First-principles data

* tetragonal WSi2 [I4/mmm], -1.5% uniaxial strain along [100]: WC density of states within about 0.2 eV of the Fermi energy 0.095 states/eV per atom, E_strain 3.826 meV atom⁻¹, stress along the uniaxial loading direction (positive for tension) -5.979 GPa
* SnPtSe4, sheet, +2% biaxial strain in its plane: DFT (LDA) theoretical lowest direct band-gap energy E_dir 1.196 eV
* Na3AlGeSe [#46]: SevenNet-0+D3(BJ) (machine-learned potential) K0 22 GPa
* TiSi2 [Fm-3m]: DFT-PBE density of states within about 0.2 eV of the Fermi energy 1.041 states/eV per atom, avg. Fermi velocity vF 3.704 10⁵ m/s, spin polarization ratio near the Fermi energy 20.19 %, highest spin moment of any atom 0.347 μB
* InGaPAs [#156], -2% uniaxial strain along [0001]: DFT-PBE theoretical band-gap energy 0.24 eV
* HgMg7Te8 [#6]: DFT-r2SCAN mean distance d_avg of the 4 nearest atoms from the Mg site 2.797 Å
* Sc2AgGeN4 [#187]: revPBE (remark: doubtful: it includes the strain energy of another functional's geometry) formation energy -0.34 eV/atom
* HfTiW4 [F-43m]: PET-OMat-S (machine-learned potential) atomic volume 17.9 Å3/atom
* PbTe, 2D sheet: WC ionization energy 4.95 eV
* MgTiS3 [#8]: DFT-PBEsol formation energy -1.29 eV/atom
* ZrS2, 2D sheet: PET-MAD-S 1.6 (machine-learned potential) mean 2D Young's modulus 74.03 N/m
* GaAlAsSb [#156], +1% biaxial strain in the (0001) plane: PBE+D4 E_strain 2.120 meV atom⁻¹, average in-plane stress (tensile positive) 1.369 GPa
* TaSi3C4 [#8], +0.5% biaxial strain in the (100) plane: PET-OMat-S (machine-learned potential) E_strain 0.598 meV atom⁻¹, average in-plane stress (tensile positive) 1.831 GPa
* LiFeNbO4 [Imma], -1.2% uniaxial strain along [100]: DFT (LDA) magnetic moment per atom 0.57 μB per atom
* LuNbO4 [#141]: DFT-PBEsol theoretical band-gap energy 4.03 eV
* Ge2SbBiTe5 [P3m1]: DFT (LDA) CBM effective mass 0.12 mₑ
* W2TiRuO8 [#6], +1% biaxial strain in the (001) plane: PET-OMAD-S (machine-learned potential) E_strain 1.799 meV atom⁻¹, average in-plane stress (tensile positive) 2.509 GPa
* Pb3SSeTe [#8]: PET-OMAD-S (machine-learned potential) K0 39 GPa
* LaBiIn2O6 [#164]: WC (remark: doubtful: it includes the strain energy of another functional's geometry) formation energy -1.99 eV/atom
* VSe [P63/mmc]: DFT-PBE (remark: not the ground state) mass per unit volume 6.077 g/cm3, lattice parameter a 3.755 Å; vs measured: a = 3.66, c = 5.988 Å (powder)
* LiSrGaP2 [#119], on the lattice of LiBaGaP2: GW (G0W0 from PBE) theoretical band-gap energy 1.38 eV
* R8 Ge [R-3]: revPBE density of states within about 0.2 eV of the Fermi energy 0.131 states/eV per atom
* Rb2InCuCl6 [#225], +1.2% biaxial strain in the (001) plane: PET-OMAD-S (machine-learned potential) E_strain 0.739 meV atom⁻¹, average in-plane stress (tensile positive) 0.347 GPa
* wurtzite ZnO [P63mc], +1.6% uniaxial strain along [1-100], other dimensions held: MACE-MPA-0 (machine-learned potential) (remark: without LO-TO splitting) maximum zone-center phonon frequency (no LO-TO splitting) 490 cm-1; vs measured: ZnO (P63mc): highest zone-centre phonon = 552 cm⁻¹ (the silent B1 mode, at 10 K, by inelastic neutron scattering, on a single crystal)
* Fe2Co3Ni3 [P-4m2]: DFT-PBE atomic volume 11.1 Å3/atom
* CdMnSeTe [#160], -1% uniaxial strain along [0001]: DFT-PBEsol (remark: not the ground state) atomic volume 28.9 Å3/atom
* Ir2Co3AgAl6 [#164]: SCAN density of states within about 0.4 eV of the Fermi energy 0.423 states/eV per atom
* WMoO6 [#225]: DFT-PBE atomic volume 14.0 Å3/atom
* La2LuNbO7 [#40]: DFT-r2SCAN theoretical band-gap energy 3.30 eV
* stannite-type CuZn2GaSe4: DFT-PBE formation energy -0.59 eV/atom
* GaSe, 2D sheet: DFT-PBEsol ionization energy 5.88 eV
* SrPbTiSnO6 [#25]: DFT (LDA) mh* (harmonic average over directions) 0.620 mₑ